Calculated properties

| compound | space group | method | formation energy [eV/atom] | experiment |
|---|---|---|---|---|
| LaNi3Si3 | Pm-3n | r2SCAN | -0.4 | - |
| NiAs-type manganese selenide | - | PBE | -0.2 | MnSe (α, Fm-3m): formation enthalpy = -0.9027 eV/atom (298.15 K, weighted average of high-temperature measurements, vapour pressure and emf) |
| BiCdO$_2$I | No. 123 | r2SCAN+rVV10 | -1.2 | - |
| SbAs$_3$Se$_6$ | No. 1 | r2SCAN+D4 | -0.2 | - |
| Rh3BeCd | Pm-3m | r2SCAN | 0.1 | - |
| CaAlSiF | P4/nmm | r2SCAN | -1.8 | - |
| Mg$_5$I$_2$O$_{12}$ | No. 148 | r2SCAN | -1.8 | - |
| CsAgH$_2$ | No. 227 | r2SCAN | -0.1 | - |
| LaGe$_3$ | No. 166 | r2SCAN | -0.5 | - |
| CeAl | Pm-3m | r2SCAN | -0.3 | CeAl (Cmcm): formation enthalpy = -92.01 kJ/mol (powder, 300 K, direct isoperibol calorimetry) |
| Mo2O5 | Fddd | r2SCAN+U | -1.9 | - |
| Ru3As4Te2 | P21/c | r2SCAN | -0.5 | - |
| Si3O4F4 | I4/mcm | r2SCAN | -3.2 | - |
| ThFeNi2Pt2 | Amm2 | r2SCAN | -0.6 | - |
| K$_3$Au$_5$Tl | No. 74 | r2SCAN | -0.3 | - |
| CaAgBi | No. 194 | r2SCAN+rVV10 | -0.6 | - |